| Crystal | Symmetry | System | Functional | Calculated electronic band gap [eV] | experiment |
|---|---|---|---|---|---|
| (010)-oriented Cd$_2$Pb$_2$Se$_5$Sn surface | R-3m | film 8.4 angstroms in thickness | HSE06 hybrid DFT | 1.58 | - |
| (11-20)-oriented La$_2$Rh surface | R-3m | film 4.2 angstroms in thickness | HSE06 hybrid DFT | 0.00 | - |
| S$_3$Sb$_2$ | P2$_1$/m | free-standing 2D crystal, 1-layer | HSE06+D3(BJ) | 1.59 | bulk S3Sb2 (Pnma): band gap 1.7 eV (0 K) |
| (11-20)-oriented IrNaS$_2$ surface | P-3m1 | film 7.3 angstroms in thickness | HSE06 hybrid DFT | 1.25 | - |
| Mo$_3$S$_3$SeTe$_2$ | Cm | - | HSE12s | 1.13 | - |
| CdMgS$_3$SeZn$_2$ | Pm | - | HSEsol | 2.71 | - |
| Hf3S2SeTe3 | P31m | sheet, 1 layer | sX-LDA | 0.17 | - |
| CaMg4La5 | P4/mmm | (110) surface, 8.3 Å film | HISS | 0.00 | - |
| GaP | P4$_2$/mnm | - | evGW0@PBEsol | 1.89 | GaP (phase not stated): band gap 2.24 eV (indirect, fundamental absorption edge) |
| (010)-oriented CaRb$_2$Se$_4$Sn$_2$ surface | C2/m | film 8.3 angstroms in thickness | r2SCAN meta-GGA | 1.40 | - |
| YGe3 | Cmcm | (110) surface, 7.8 Å film | HISS | 0.00 | - |
| (11-20)-oriented C$_2$PSnTi$_4$ surface | P-6m2 | film 7.9 angstroms in thickness | HSE06 hybrid DFT | 0.00 | - |
| InCrO3 | R-3 | - | HISS | 4.76 | - |
| (110)-oriented Fe$_4$GaZn surface | C2/m | film 3.5 angstroms in thickness | HSE06 hybrid DFT | 0.00 | - |
| CrIr2Rh | I4/mmm | - | HSE06 hybrid DFT | 0.00 | - |
| (100)-oriented Co$_3$Ta surface | I4/mmm | film 7.2 angstroms in thickness | HSE12s | 0.00 | - |
| (010)-oriented In$_2$N$_3$Sc surface | Immm | film 7.0 angstroms in thickness | HSE06 hybrid DFT | 1.48 | - |
| AtI$_3$N$_4$Zr$_4$ | Fmm2 | - | rMGGAC | 1.72 | - |
| (010)-oriented S$_6$Y$_5$ surface | C2/m | film 17.3 angstroms in thickness | HSE06 hybrid DFT | 0.00 | - |
| MgPdGa | Pnma | (010) surface, 8.3 Å film | r2SCAN meta-GGA | 0.00 | - |
| AuIn2 | Fm-3m | (311) surface, 5.9 Å film | HSE06 hybrid DFT | 0.00 | bulk AuIn2 (Fm-3m): band gap 0 eV (a metal, no gap) |
| (110)-oriented Fe$_5$Ga surface | C2/m | film 10.4 angstroms in thickness | HISS | 0.00 | - |
| (010)-oriented CuV$_9$ surface | Cmmm | film 5.9 angstroms in thickness | HSE03 | 0.00 | - |
| HfMoN2 | Pnma | (100) surface, 13.6 Å film | r2SCAN meta-GGA | 0.00 | - |